Computed values

r2SCAN predicts that Zr2TiCrN4 (Imma) has a total magnetic moment per atom of 0.28 μ_B/atom.

HSE06 gives Ba2Ag2Pd2Sb3 (I-4m2) a density of states within about 0.2 eV of the Fermi energy of 0.159 states/eV per atom.

rMS-RPBEl gives RbNa2ReO4 (I-4) (remark: doubtful: it includes the strain energy of another functional's geometry) an E_f of -1.42 eV per atom.

PBEsol predicts that Nb5Ni2 (I4/mmm) has a bulk modulus of 194 GPa.

SG4 predicts that RuPd2Si4 (R-3m) has a cell volume per atom of 15.2 Å³/atom.

r2SCAN+SOC gives SrMgAg5 (I-4m2) (remark: doubtful: it includes the strain energy of another functional's geometry) an E_f of -0.20 eV per atom.

PBEsol predicts that MgSc2GeO6 (R3) (on the lattice of MgSc2HfO6) has a C33 of 190.5 GPa, a C44 of 63.07 GPa, a Hill-averaged Poisson ratio of 0.247, a longitudinal wave velocity of the polycrystalline aggregate of 7.159 km s⁻¹, a speed of sound (shear waves, polycrystal) of 4.149 km s⁻¹ and a θ_D from elastic constants of 608.0 K.

LDA gives bcc tantalum a density of states within about 0.2 eV of the Fermi energy of 1.381 states/eV per atom and a mean carrier speed at the Fermi energy of 5.909 10⁵ m/s.

PBEsol predicts that ScMg5 (Cm) (at 1 GPa) has a cell volume per atom of 22.2 Å³/atom.

AM05 gives CaPt2ZnGe (P4/nmm) a cell volume per atom of 18.1 Å³/atom.

PBEsol+SOC gives cubic perovskite sodium niobate (remark: doubtful) a hole effective mass (harmonic mean over directions) of 1.595 m_e.

revTPSS gives Pu (Fddd) a density of states within about 0.2 eV of the Fermi energy of 2.068 states/eV per atom and a mean carrier speed at the Fermi energy of 2.477 10⁵ m/s.

PBEsol gives TiAl2 (Cmmm) (at 3 GPa) a cell volume per atom of 15.2 Å³/atom. As measured, TiAl2 (Cmmm) at ambient pressure has a volume of 16.09 Å³/atom (diffraction).

evGW0@r2SCAN predicts that C4H12Br4FeP (F-43m) (at 1 GPa) has a theoretical bandgap energy of 5.51 eV.

RS-DDH gives Rb2LiAuH6 (I4/mmm) (+0.5% uniaxial strain along [100]) a theoretical bandgap energy of 4.45 eV.

EV93 gives La4AsPTe2 (Pmm2) (-2% biaxial strain in the (001) plane) a density of states within about 0.2 eV of the Fermi energy of 0.374 states/eV per atom.

PBEsol gives ordered TiSe0.75S0.25 (C2) (on the lattice of Zr4Se3S) a polycrystalline shear modulus in the Voigt-Reuss-Hill approximation of 54.92 GPa, a modulus of elasticity (Hill average) of 124.7 GPa, a Hill-averaged Poisson ratio of 0.135, a longitudinal wave velocity of the polycrystalline aggregate of 5.076 km s⁻¹, a speed of sound (shear waves, polycrystal) of 3.297 km s⁻¹ and a θ_D from elastic constants of 404.0 K.

HSE06 gives K2Se5 (C2/m) (at 1 GPa) a maximum first-shell bond length around selenium of 2.652 Å and a relative volume change of -5.118 %.

PBEsol predicts that HfCrIr2 (P2/m) has a cell volume per atom of 14.8 Å³/atom.

HSE06+D3 gives W2MoSe6 (P-6m2) (-1.5% biaxial strain in the (0001) plane) a theoretical bandgap energy of 1.60 eV.

optPBE-vdW gives Pt4Cu3 (I4/mmm) an E_f of -0.09 eV per atom.

HSE06 gives USb (Pm-3m) a cell volume per atom of 26.5 Å³/atom. In the lab, USb (Fm-3m) shows a volume of 29.66 Å³/atom (diffraction).

PET-OMAD-S (machine-learned potential) gives Hg3Zn5S6Te2 (P3m1) a polycrystalline shear modulus in the Voigt-Reuss-Hill approximation of 19.82 GPa, a modulus of elasticity (Hill average) of 53.54 GPa, a C11 of 84.96 GPa, a C12 of 46.46 GPa, a C13 of 41.69 GPa and a C33 of 109.7 GPa.

r2SCAN predicts that Ti2CN (P3m1) has a density ρ of 5.101 g/cc, a nearest-neighbor distance averaged over all atoms of 2.130 Å, an a of 2.986 Å and a unit-cell edge length c of 15.40 Å.